Computed values

compound; space group; case; measured; theory; remark; total magnetic moment per atom [Bohr magnetons per atom]
Pt2PdFe9; P4/mmm; -1% uniaxial strain along [001]; -; PBEsol; -; 2.07
Heusler FeCo₂Si; -; +1.8% shear strain between [001] and [110]; unstrained FeCo2Si (L2_1 Heusler, Fm-3m): saturation moment per atom 1.492 μB (5 K, SQUID magnetometry); optPBE-vdW; -; 1.33
Ni₃Pd₂Co₃; P3m1, #156; -; -; HSE06; -; 1.08
MnLaSbO₆; P312, #149; -; -; mBEEF; -; 0.33
TaCo4Si5; P4/mmm; on the lattice of TaCo4Al5; -; optB86b-vdW; -; 0.16
Pt₃Co₃Mo₄; P3m1, #156; -; -; N12; -; 0.44
AlTiO₃; Pnma, #62; +4.5% biaxial strain in the (001) plane; -; SCAN; -; 0.20
Mn₃Ge; Pm-3m, #221; -1.5% uniaxial strain along [001]; unstrained Mn3Ge (D0_22, I4/mmm): saturation moment per atom 0.23 μB (298 K, composition Mn3.4Ge); PBEsol; -; 1.25
NiPt; R-3m, #166; spins ferromagnetic; NiPt (disordered, Fm-3m): saturation moment per atom 0.25 μB (disordered, vibrating sample magnetometer); PBEsol; -; 0.48
Co₃TiB₂; P6/mmm, #191; -; -; PBEsol+SOC; -; 0.01
TiVHf2S8; P-3m1; -; -; HSE06+D3(BJ); -; 0.08
In₂AuNi₅; I4/mmm, #139; -; -; HISS; -; 0.57
CoFe₂Mn₃; Cm, #8; -; -; BEEF-vdW; -; 1.62
Bi₃CrSe₆S₂; C2/m, #12; -; -; mBEEF; -; 0.17
Cu₉CrSc₂; P4/mmm, #123; -; -; PBEsol; -; 0.36
Mn₃TaZr₂; P4/mmm, #123; on the lattice of Ti2TaMn3; -; r2SCAN; doubtful: the cells may be in different spin or electronic states, so their differences needn't come from the stated change; 0.19
Fe2Pt2PdNi2; C2/m; -; -; PBEsol; -; 1.15
VSnF₅; Immm, #71; spins alternating (110) planes; -; r2SCAN; -; 0.00
CuCrO2; P63/mmc; -1.5% biaxial strain in the (0001) plane; -; HSE06; -; 0.75
VPt2Se6; P-3m1; on the lattice of VPt2S6; -; LDA; -; 0.12
Pb₃SnIn₂Fe₆; Imm2, #44; at 6 GPa; -; r2SCAN+rVV10; not the ground state; 1.13
CrCsTe₂; R3m, #160; -0.5% biaxial strain in the (0001) plane; -; HSE06; -; 0.75
V₅Ba₅O₁₄; P-3m1, #164; -; -; r2SCAN; -; 0.29
Ni₆PdFe; P4/mmm, #123; -; -; WC; -; 0.83